DFT results

With PBE, we obtain for Sn₃Zn₃As₄ (P4̄2m) (remark: doubtful: it relaxed to a cell whose proportions differ from the given one's by over 8%) a calculated Eg of 0.00 eV. With PBE, we obtain for InScO₃ (R3̄c) a calculated Eg of 1.92 eV. With GW (G0W0@PBE), we obtain for Nowotny–Juza lithium zinc phosphide (biaxially strained by -1% in the (001) plane) a calculated Eg of 1.75 eV. In the lab, unstrained LiZnP (F-43m) shows a band gap of 2.04 eV (direct). With GW (G0W0@LDA), we obtain for marcasite-type osmium diantimonide a calculated Eg of 0.75 eV. Experiment gives it a band gap of 0.2 eV. With HSE06@PBE, we obtain for AlBN₂ (P4̄m2) a calculated Eg of 4.44 eV. Calculations on cubic SrSnO3 (Pm-3m) with PW91 yield a calculated Eg of 1.43 eV. Experimentally, SrSnO3 (Pnma) has an optical gap of 3.88 eV (298 K, direct allowed transition, undoped, UV-visible absorption). Calculations on MoSSe (P-6m2) with PBE+rVV10L yield a calculated Eg of 0.68 eV. Measurements on MoSSe (Janus 1H monolayer, P3m1) find an optical gap of 1.75 eV (monolayer, 77 K, photoluminescence). Calculations on Al₂PSb (P4̄m2) with PBE0 yield a calculated Eg of 1.89 eV. Calculations on CPb₃ (P4̄m2) with PBEsol yield a calculated Eg of 0.00 eV. With LAK, we obtain for copper gallium disulfide (CuGaS₂) (Amm2) a calculated Eg of 0.00 eV. Measurements on CuGaS2 (I-42d) find a band gap of 2.33 eV. With HSE06, we obtain for Sr2Ge2As3Cl3 (Cm) a calculated Eg of 0.25 eV. With GW (G0W0@PBE), we obtain for RbPb₂PBr₂ (P6̄m2) (biaxially strained by +1% in the (0001) plane) a calculated Eg of 0.56 eV. Calculations on CuCoPtNi (Pmmm) (biaxially strained by -0.75% in the (100) plane) with PBE yield a calculated Eg of 0.00 eV. Calculations on SnMgSe₂ (P4mm) (pressurized to 3 GPa) with HSE06 yield a calculated Eg of 0.00 eV. With TPSS, we obtain for Ba2ScTaO6 (P4/mmm) a calculated Eg of 1.11 eV. In experiments on Ba2ScTaO6 (Fm-3m), the band gap is 4.66 eV (powder, diffuse reflectance). With PBEsol, we obtain for Na₄CuPdF₈ (P1̄) (biaxially strained by +1.6% in the (100) plane) a calculated Eg of 0.27 eV. Calculations on 2H-carborundum (biaxially strained by +3% in the (0001) plane) with PBE+D3(BJ) yield a calculated Eg of 2.32 eV. In experiments on unstrained SiC (2H, P63mc), the band gap is 3.3 eV (indirect). With HSE06, we obtain for Pb₃Zn₃STe₅ (P3m1) a calculated Eg of 1.35 eV. With HSE06@PBE, we obtain for Rb₂AgInCl₆ double perovskite a calculated Eg of 2.23 eV. Calculations on rock-salt silver(I) chloride (Fm3̄m) (biaxially strained by +2.4% in the (111) plane) with GFN1-xTB (tight binding) yield a calculated Eg of 1.81 eV. Experimentally, unstrained AgCl (Fm-3m) has a band gap of 3.2 eV (298 K). With r²SCAN+rVV10, we obtain for CdI2-type titanium(IV) telluride a calculated Eg of 0.00 eV. Experimentally, it has a band gap of 0 eV (metallic, no gap). Calculations on In3AlO6 (R3) (-3.6% biaxial strain in the (0001) plane, other dimensions held) with HSE06@PBE yield a calculated Eg of 3.87 eV. Calculations on GeTeO₄ (Cmmm) (keeping the SnTeO₄ lattice) with GW (G0W0@PBE) yield a calculated Eg of 0.68 eV. Calculations on MgZn₃O₄ (I4̄2m) (+3% biaxial strain in (100), no Poisson relaxation) with PBE yield a calculated Eg of 1.13 eV. In the lab, MgZn3O4 (alloy, P63mc) shows a band gap of 3.83 eV (film, optical absorption).